Computed values

Fe₂CoIr₆ (P3̄1m, no. 162) was studied in HSE06 (remark: doubtful), where its atomic volume equals 14 A^3/atom.
Within MACE-MPA-0 (machine-learned potential), NiSi₂P₃ (Imm2, no. 44) is found to have an atomic volume of 17 A^3/atom.
Within r2SCAN+rVV10+SOC, K₂ThBr₆ (P3̄1m, no. 162) (+1% strain applied along the [112̄0] axis) is found to have an atomic volume of 39 A^3/atom.
Ir₃Si₂ (P3̄m1, no. 164) was studied in SCAN, where its atomic volume equals 14 A^3/atom.
Within HSE06, In₃AlAs₄ (P3m1, no. 156) (+0.75% biaxial strain parallel to (0001)) is found to have an atomic volume of 27 A^3/atom.
Ba₄PoTe₃ (Pm3̄m, no. 221) was studied in HSE12, where its atomic volume equals 44 A^3/atom.
Within GAM, CuSnBi (F4̄3m, no. 216) is found to have an atomic volume of 26 A^3/atom.
Within PET-OMat-S+D3(BJ) (machine-learned potential), α-silver aluminium oxide (+1% biaxial strain parallel to (0001)) is found to have an atomic volume of 11 A^3/atom. When unstrained AgAlO2 (P63/mmc) is measured, the volume is 11.09 Å³/atom (diffraction).
Within r2SCAN+rVV10, RhNbO₄ (I4₁md, no. 109) is found to have an atomic volume of 11 A^3/atom.
Ag₂CdSiTe₄ (I4̄2m, no. 121) was studied in PET-OMAD-S+D3(BJ) (machine-learned potential), where its atomic volume equals 30 A^3/atom.
Within PET-MAD-S 1.6 (machine-learned potential), In₄Al₃P₆Sb (Cm, no. 8) is found to have an atomic volume of 24 A^3/atom.
Within PBEsol, CsCl-type ruthenium monosilicide (-2.4% strain applied along the [111] axis) is found to have an atomic volume of 12 A^3/atom.
AsP₃Te₆ (Pm, no. 6) was studied in rVV10 (remark: doubtful: the cells may differ in a second way, such as a distortion that only some of them made, so their differences needn't come from the stated change), where its atomic volume equals 29 A^3/atom.
Within HSE06, Cd6S2Te3Se (Cm) is found to have an atomic volume of 31 A^3/atom.
Nb2Al (I4/mmm) was studied in HSE06, where its atomic volume equals 17 A^3/atom.
Within MACE-MPA-0 (machine-learned potential), NbRuIr (P63/mmc) is found to have an atomic volume of 15 A^3/atom.
Ti₆PdPt (Pm3̄, no. 200) was studied in HSE06, where its atomic volume equals 16 A^3/atom.
1T-TaTe2 (P-3m1) was studied in HSE06+D3(BJ), where its atomic volume equals 24 A^3/atom. In the lab, TaTe2 (C2/m) shows a volume of 26.32 Å³/atom (diffraction).
Within WC, NaRhS₂ (P3̄m1, no. 164) is found to have an atomic volume of 18 A^3/atom.
Within PBEsol, AlIn3N4 (P-43m) is found to have an atomic volume of 14 A^3/atom.
SrMg₂Sb₂ (I4/mmm, no. 139) was studied in r2SCAN, where its atomic volume equals 29 A^3/atom. As measured, SrMg2Sb2 (P-3m1) has a volume of 29.96 Å³/atom (diffraction).
Cs₄BaSr₃As₂Sb₂ (Fmm2, no. 42) was studied in PET-OMAD-S+D3(BJ) (machine-learned potential), where its atomic volume equals 41 A^3/atom.
Y2RuZn2 (I4/mmm) was studied in PBEsol, where its atomic volume equals 19 A^3/atom.
RuNi₈ (I4/mmm, no. 139) was studied in r2SCAN, where its atomic volume equals 11 A^3/atom.
Sc3Ru2Au (Cmmm) was studied in PET-OMat-S (machine-learned potential), where its atomic volume equals 17 A^3/atom.
Cs₂Sn₂Br₅I (Amm2, no. 38) was studied in LDA, where its atomic volume equals 38 A^3/atom.
In4N2PSb (P3m1) (-3% biaxial strain in the (0001) plane) was studied in LDA, where its atomic volume equals 21 A^3/atom.
Zr₂Pt₂GaAs (I4̄2d, no. 122) was studied in PBEsol, where its atomic volume equals 19 A^3/atom.
Within PBEsol, TaNb₂W₂V (Cmmm, no. 65) is found to have an atomic volume of 16 A^3/atom.
Within r2SCAN, TiPdGe (P6̄2m, no. 189) (-1% strain applied along the [112̄0] axis) is found to have an atomic volume of 16 A^3/atom. As measured, unstrained TiPdGe (P-62m) has a volume of 15.52 Å³/atom (293 K, diffraction).
Ta₇Pt (I4/mmm, no. 139) was studied in HSE06, where its atomic volume equals 18 A^3/atom.
CoCuSn₄ (P4/mmm, no. 123) was studied in HSE06, where its atomic volume equals 20 A^3/atom.